Q: What does r²SCAN+U give for Li2TiVO5 in P4/nmm?
A: The calculated minimum vertical gap between the valence and conduction bands is 2.24 eV.

Q: What does HSE06 give for NbI₄Cl in I4?
A: The calculated minimum vertical gap between the valence and conduction bands is 1.66 eV.

Task: estimate the r²SCANh result for Ra₂LaTaO₆ in P3̄m1.
Answer: calculated minimum vertical gap between the valence and conduction bands 4.52 eV, theoretical density 7.06 g cm⁻³ and E_hull (compound itself excluded from the hull) 242 meV/atom

Task: estimate the HSE06 result for Zn5Te4S in I-4m2.
Answer: calculated minimum vertical gap between the valence and conduction bands 2.13 eV

Q: What does HSEsol give for K₅Na₃S₄ in P4̄2m?
A: The calculated minimum vertical gap between the valence and conduction bands is 3.44 eV, the theoretical density is 2.03 g cm⁻³ and the E_hull (compound itself excluded from the hull) is 39 meV/atom.

As measured, LiBO2 (P21/c) has an optical gap of 7.56 eV (vacuum-UV transmission cutoff).
Q: What does HSE06 give for LiBO2 in P41212?
A: The calculated minimum vertical gap between the valence and conduction bands is 9.64 eV.

Task: estimate the HSE06 result for Li₂ScInBr₆ in P3̄.
Answer: calculated minimum vertical gap between the valence and conduction bands 3.57 eV

Q: What does HSEsol give for La4RuBrCl3 in P-1?
A: The calculated minimum vertical gap between the valence and conduction bands is 0.72 eV, the theoretical density is 5.02 g cm⁻³ and the E_hull (compound itself excluded from the hull) is 68 meV/atom.

Q: What does r²SCAN+rVV10 give for CsRbO in R-3m?
A: The calculated minimum vertical gap between the valence and conduction bands is 2.07 eV.

Experimentally, GaP (P63mc) has a band gap of 2.19 eV (nanostructure, film, 10 K, photoluminescence excitation). Experimentally, GaP (zincblende, F-43m) has a density of 4138 kg/m³ (298 K).
Q: What does r²SCANh give for wurtzite gallium phosphide in P6₃mc?
A: The calculated minimum vertical gap between the valence and conduction bands is 2.24 eV, the theoretical density is 4.14 g cm⁻³ and the E_hull (compound itself excluded from the hull) is 10 meV/atom.

Task: estimate the HSE06 result for CaBe₂As₂ in P3̄m1.
Answer: calculated minimum vertical gap between the valence and conduction bands 2.15 eV

Q: What does r²SCAN+U give for iron oxyfluoride (FeOF) in P4₂/m?
A: The calculated minimum vertical gap between the valence and conduction bands is 2.76 eV.

Experiment gives Sb2O3 (Pccn) a band gap of 3.32 eV (powder, UV-Vis diffuse reflectance).
Task: estimate the HSE06 result for orthorhombic antimony trioxide in Pccn.
Answer: calculated minimum vertical gap between the valence and conduction bands 3.19 eV

Task: estimate the r²SCAN result for NaPrMn2O6 in Imm2 (remark: 4f levels left out).
Answer: calculated minimum vertical gap between the valence and conduction bands 1.19 eV

Measurements on Al0.5In0.5P (alloy, F-43m) find a smallest direct gap of 2.61 eV (film, 6e+17 carriers per cm³, p-type cladding layer in laser structure, photoreflectance).
Task: estimate the r²SCANh result for InAlP2 in Pmn21.
Answer: calculated minimum vertical gap between the valence and conduction bands 2.43 eV, theoretical density 3.70 g cm⁻³ and E_hull (compound itself excluded from the hull) 21 meV/atom

Q: What does r²SCAN+rVV10 give for MoBr3 in Pmmn?
A: The calculated minimum vertical gap between the valence and conduction bands is 1.92 eV.

Task: estimate the HSE06 result for LiCuRuF₆ in C2.
Answer: calculated minimum vertical gap between the valence and conduction bands 2.24 eV

Task: estimate the r²SCAN result for cesium manganese bromide (CsMnBr₃) in P6₃/mmc.
Answer: calculated minimum vertical gap between the valence and conduction bands 3.33 eV

Task: estimate the HSE06 result for RaSnCl₆ in R3̄.
Answer: calculated minimum vertical gap between the valence and conduction bands 4.06 eV

Q: What does PBE give for Na3As-type lithium phosphide?
A: The calculated minimum vertical gap between the valence and conduction bands is 2.12 eV.

Q: What does HSE06 give for (ClOF3)2(Cl2) in P-1?
A: The calculated minimum vertical gap between the valence and conduction bands is 3.37 eV.

Q: What does HSE06 give for CsTaI6 in P-31c?
A: The calculated minimum vertical gap between the valence and conduction bands is 1.87 eV.

Task: estimate the r²SCAN+rVV10 result for Cs₂BaBr₄ in Pbam.
Answer: calculated minimum vertical gap between the valence and conduction bands 4.78 eV

Task: estimate the HSE06 result for iron(III) tantalate (FeTaO₄) in I4₁md.
Answer: calculated minimum vertical gap between the valence and conduction bands 3.63 eV

Task: estimate the r²SCAN+rVV10 result for Tl₂PdBr₄ in Pmma.
Answer: calculated minimum vertical gap between the valence and conduction bands 0.82 eV

As measured, IrSi3P3 (Cm) has a smallest direct gap of 1.8 eV (powder, diffuse reflectance).
Q: What does HSE06 give for IrSi₃P₃ in R3m?
A: The calculated minimum vertical gap between the valence and conduction bands is 1.97 eV.

Task: estimate the HSE06 result for lithium metathioborate (LiBS₂) in I4̄2d.
Answer: calculated minimum vertical gap between the valence and conduction bands 3.38 eV

Q: What does HSE06 give for K2SiH6 in P-3m1?
A: The calculated minimum vertical gap between the valence and conduction bands is 3.08 eV.

Task: estimate the r²SCANh result for Ba₃SnTeS₇ in P6₃.
Answer: calculated minimum vertical gap between the valence and conduction bands 3.44 eV, calculated band gap with SOC 3.36 eV, theoretical density 3.96 g cm⁻³ and E_hull (compound itself excluded from the hull) -1 meV/atom

Task: estimate the PBE0 result for cubic rubidium hexafluorogermanate in Fm3̄m.
Answer: calculated minimum vertical gap between the valence and conduction bands 9.42 eV, theoretical density 3.64 g cm⁻³ and E_hull (compound itself excluded from the hull) -63 meV/atom

Q: What does HSE06 give for Rb₃BiV₂O₈ in P3̄m1?
A: The calculated minimum vertical gap between the valence and conduction bands is 4.64 eV.

As measured, AlPO4 (berlinite, hexagonal, P3121) has a density of 2.618 g/cm³ (X-ray).
Task: estimate the r²SCAN0 result for AlPO4 in Cc.
Answer: calculated minimum vertical gap between the valence and conduction bands 8.72 eV, theoretical density 2.42 g cm⁻³ and E_hull (compound itself excluded from the hull) 13 meV/atom